Simulation summary

formula	space group	theory	remark	result	experiment
H3B7O9	P1	DFT-PBE	-	volume 24.7 Å³ per atom	-
Li2O4W	I-42d	DFT-PBE	-	net moment 0.00 μB per atom	-
OsSi2Ta3Zr2	P4/mmm	DFT-PBE	-	volume 18.0 Å³ per atom	-
LuHf5	P-62m	DFT-r2SCAN	-	volume 23.1 Å³ per atom	-
BiSc2S3Br3	P21/m	r2SCAN+rVV10	-	density 4.30 g/cm³; energy above competing phases 37 meV/atom; cohesive energy 4.32 eV/atom	-
CaO2	C2/c	DFT-HSE06	-	calculated least direct gap 5.84 eV	-
Mn2O5V3	Immm	r2SCAN+U	-	largest atomic moment 4.20 μB; magnetisation 0.78 T	-
Li3Mo4O8	C2	r2SCAN+U	-	volume 11.1 Å³ per atom	-
BeEuF4	I41/a	DFT-r2SCAN	the magnetic order is undecided	largest atomic moment 6.79 μB; magnetisation 1.10 T; lead of parallel spins over the best other order 0.0 meV per magnetic atom	-
TlFeSe2	P3m1	DFT-r2SCAN	-	largest atomic moment 3.44 μB; magnetisation 0.00 T; lead of parallel spins over the best other order -267 meV per magnetic atom	TlFeSe2 (C2/m): ordered moment 2.1 μB (powder, for Fe, neutron diffraction)
MnO4Pt3	Cmmm	r2SCAN+U	-	largest atomic moment 4.13 μB; magnetisation 0.00 T; lead of parallel spins over the best other order -22 meV per magnetic atom	-
LiBePS4	I-4	r2SCAN+rVV10	-	density 2.21 g/cm³; energy above competing phases 4 meV/atom; cohesive energy 3.90 eV/atom	-